Computed values

compound	space group	case	functional	remark	result	measured
theta-CuAl2	I4/mcm	-	RPBE	-	formation energy per atom -0.15 eV per atom	formation enthalpy -9.75 kcal/mol, or -0.141 eV/atom (298 K)
BaNd2ZnO5	I4/mcm	-	BLYP	-	cell length a 6.909 Å; unit-cell edge length c 11.818 Å	a = 6.763, c = 11.542 Å (300 K, neutron and synchrotron X-ray powder diffraction)
silver orthoperiodate	R-3c	-	PBE0	-	formation energy per atom -0.15 eV per atom	-
kesterite copper zinc germanium sulfide	-	-	OFR2	-	formation energy per atom -0.50 eV per atom	-
germanium-I	-	-	DFT (PBEsol)	-	bulk elastic modulus 68 GPa	bulk modulus 77 GPa (diamond structure, single crystal)
Ti2AlN (titanium aluminum nitride)	P63/mmc	-	vdW-DF3-opt2	-	vL 8.61 km s⁻¹; shear wave velocity 5.27 km s⁻¹; characteristic Debye temperature Θ 736 K	longitudinal speed of sound 8.7 km/s (polycrystal, ultrasonic pulse echo), transverse speed of sound 5328 m/s (211 MAX phase), Debye temperature 692 K (211 MAX phase, calorimetric)
rhombohedral bismuth telluride	-	-	rVV10	-	bulk elastic modulus 31 GPa	bulk modulus 37.4 GPa (at room temperature)
beta-PbO2	P42/mnm	-	MS2	-	V/N 14.2 Å3/atom	volume 13.87 Å³/atom (diffraction)
orthorhombic tantalum(V) nitride	-	on the r2SCAN structure	an optimally tuned hybrid with spin-orbit coupling	-	calculated band-gap energy 2.09 eV	-
KBiSe2	R-3m	-	r²SCAN+D4	-	cell length a 4.265 Å; unit-cell edge length c 22.977 Å	a = 4.264, c = 23.029 Å (298 K, synchrotron powder diffraction)
BaEr2CuO5	Pnma	-	HSE06 hybrid DFT	in its own antiferromagnetic order; 4f moments left out	magnetization M 0.00 Bohr magnetons per atom	-
RbY(TeO3)2	Pnma	-	r2SCAN meta-GGA	-	unit-cell parameter b 6.054 Å; unit-cell edge length c 8.685 Å	a = 13.728, b = 6.041, c = 8.632 Å (298 K, diffraction, on the paper's own axes)